Simulation summary

compound, symmetry, system, method, result, experiment
zinc-blende aluminum antimonide, -, -, PBE, VRH Poisson's ratio 0.257; empirically estimated Vickers hardness 4.345 GPa; longitudinal sound speed in the polycrystalline material 4.640 km/s; transverse wave speed cT in a polycrystalline solid 2.655 km/s; ΘD (elastic) 281.8 K, "Poisson's ratio 0.268 (isotropic average of measured elastic constants), Knoop hardness 413 kgf/mm² (zincblende, 300 K), longitudinal speed of sound 4.85 km/s (298 K), transverse speed of sound 2.84 km/s, Debye temperature 294 K"
BiSb3Se3Te3, R3m, ε_biax = -0.75% in the (001) plane, HSEsol, calculated direct band gap 0.249 eV, -
Al2CoRu, Fm-3m, -, PBE, cell parameter a 5.869 Å; D_calc 7.030 g/cm³; ⟨dNN⟩ 2.541 Å, -
ZrTaN2, P-6m2, in the HfZrN2 lattice, PBE, N(E) within ~0.2 eV of EF 0.465 states/eV per atom, -
InNaO, P4/mmm, -, SevenNet-l3i5 (machine-learned potential), second-order elastic constant C44 26.70 GPa; VRH Poisson's ratio 0.139; longitudinal sound speed in the polycrystalline material 4.045 km/s; transverse wave speed cT in a polycrystalline solid 2.621 km/s; ΘD (elastic) 336.1 K, -
B2NAs, P-3m1, -, GFN1-xTB (tight binding), N(E) within ~0.2 eV of EF 0.265 states/eV per atom; mean Fermi speed 7.770 10⁵ m/s, -
ordered K0.5Na0.5ZnF3, Fm-3m, +3% [001] uniaxial strain, LAK, electron effective mass m* 0.47 m_e, -
ordered Mg0.5Zn0.5SnO3, R3, -, revPBE, electron effective mass m* 0.23 m_e, -